At the PET-OMat-S (machine-learned potential) level, monoclinic Co₂Ni₄Cu₃Pt (C2) shows a volume of 12 A^3/atom.
At the DFT (PBEsol) level, monoclinic TiWNi₂Si₂ (P2₁/m) shows a volume of 13 A^3/atom.
According to rev-vdW-DF2, trigonal TeP₂O₆F₂ (P3̄) has a volume of 14 A^3/atom.
At the DFT (PBEsol) level, orthorhombic ScPt₂Si (Cmcm) shows a volume of 16 A^3/atom.
According to MACE-MPA-0 (machine-learned potential), monoclinic Y₃CoTe (P2₁/m) has a volume of 26 A^3/atom.
According to PET-OMat-S (machine-learned potential), hexagonal HfNiGa (P6̄2m) has a volume of 15 A^3/atom.
According to MACE-MPA-0 (machine-learned potential), orthorhombic MgNb₂S₄ (Pnnm) has a volume of 18 A^3/atom.
According to MACE-MPA-0 (machine-learned potential), tetragonal YNiP₂ (I4̄m2) has a volume of 17 A^3/atom.
At the r²SCAN+SOC level, rhombohedral LaPtPdIn (R3m) shows a volume of 22 A^3/atom.
According to PET-OMat-S (machine-learned potential), Nb4VRu (P4/mmm) has a volume of 17 A^3/atom.
At the DFT (PBEsol) level, monoclinic InGaAl₄As₆ (Cm) shows a volume of 24 A^3/atom.
At the hybrid DFT (HSE06) level, tetragonal ordered Lu₂Sn₀.₅Ge₀.₅Te (I4̄) shows a volume of 38 A^3/atom.
At the DFT (PBEsol) level, Mg4IrPdIn2 (P-6m2) shows a volume of 19 A^3/atom.
At the DFT (PBEsol) level, YbAsO4 (I41/amd) shows a volume of 13 A^3/atom. Measurements on YbAsO4 (I41/amd) find a volume of 12.64 Å³/atom (293 K, diffraction).
According to r²SCAN+rVV10, monoclinic Mn₃FeB₃C (Pm) has a volume of 8 A^3/atom.
At the PET-OMat-S (machine-learned potential) level, monoclinic FeCoPt₃Ni₄ (Cm) shows a volume of 13 A^3/atom.
According to hybrid DFT (HSE06), rhombohedral FrKCl₂ (R3̄m) has a volume of 39 A^3/atom.
According to rVV10, HfZrVTe6 (R3) has a volume of 30 A^3/atom.
At the DFT (r2SCAN) level, monoclinic Pt₃Sn₄ (C2/m) shows a volume of 21 A^3/atom.
At the r²SCAN+SOC level, hexagonal YPd₂Sn (P6₃/mmc) shows a volume of 20 A^3/atom. In the lab, YPd2Sn (Fm-3m) shows a volume of 18.96 Å³/atom (diffraction).
At the r²SCAN+D3(BJ) level, triclinic ordered PtSe₀.₂₅S₁.₂₅Te₀.₅ (P1) shows a volume of 20 A^3/atom.
According to DFT (PBEsol), monoclinic BaYLiSe₃ (P2₁/m) has a volume of 27 A^3/atom.
At the DFT (PBEsol) level, Hf3ZrTi2N4 (Cm) shows a volume of 13 A^3/atom.
According to DFT (LDA), monoclinic HgIn₂PbBr₄ (C2/m) (remark: doubtful: it relaxed to a cell whose proportions differ from the given one's by over 8%) has a volume of 29 A^3/atom.